When the (1 0 1) facet of Co<sub>5</sub>Si in P4/mmm (9.9 Å thick film) is calculated with mBEEF, the calculated E<sub>g</sub> is 0.00 eV.

Measurements on Ag3AsO4 (P-43n) find an optical gap of 1.55 eV (from a Tauc plot for direct transitions, at an unstated temperature, by diffuse reflectance, on a powder). We ran HSE12s on Ag<sub>3</sub>AsO<sub>4</sub> in R3c and found that its calculated E<sub>g</sub> is 1.71 eV.

We ran HSE12s+SOC on the (1 0 0) facet of Cs<sub>2</sub>ZnSnTe<sub>4</sub> in I-42m (13.5 Å thick film) and found that its calculated E<sub>g</sub> is 1.72 eV.

We ran PBEsol+SOC on CeSbTe in P4/nmm and found that its calculated E<sub>g</sub> is 0.00 eV.

When the (0 1 0) facet of LaTeO<sub>4</sub>F in C2/m (7.6 Å thick film) is calculated with HSE06, the calculated E<sub>g</sub> is 5.11 eV.

We ran HSEsol on the (11-20) facet of LuBiO<sub>2</sub> in R-3m (3.4 Å thick film) and found that its calculated E<sub>g</sub> is 0.42 eV.

In the lab, Ca2V2O7 (P-1) shows a band gap of 2.67 eV (powder, UV-visible absorption edge). We ran HSE06 on Ca<sub>2</sub>V<sub>2</sub>O<sub>7</sub> in C2/m and found that its calculated E<sub>g</sub> is 4.91 eV.

We ran HSE03 on the (010) surface of YScN2 in C2/m (5.0 Å film) and found that its calculated E<sub>g</sub> is 0.41 eV.

We ran HSE06 on the (0 0 1) facet of TiTa<sub>5</sub>W<sub>6</sub> in Immm (13.6 Å thick film) and found that its calculated E<sub>g</sub> is 0.00 eV.

When the (001) surface of AuAl8 in I4/mmm (6.0 Å film) is calculated with HSE06, the calculated E<sub>g</sub> is 0.00 eV.

We ran r2SCAN+D3(BJ)+SOC on MgYSc<sub>4</sub> in P4/mmm and found that its calculated E<sub>g</sub> is 0.00 eV.

In experiments on bulk SiC (phase not stated), the band gap is 3.3 eV. We ran HISS on a sheet of SiC in R3m (2 layers) and found that its calculated E<sub>g</sub> is 3.20 eV.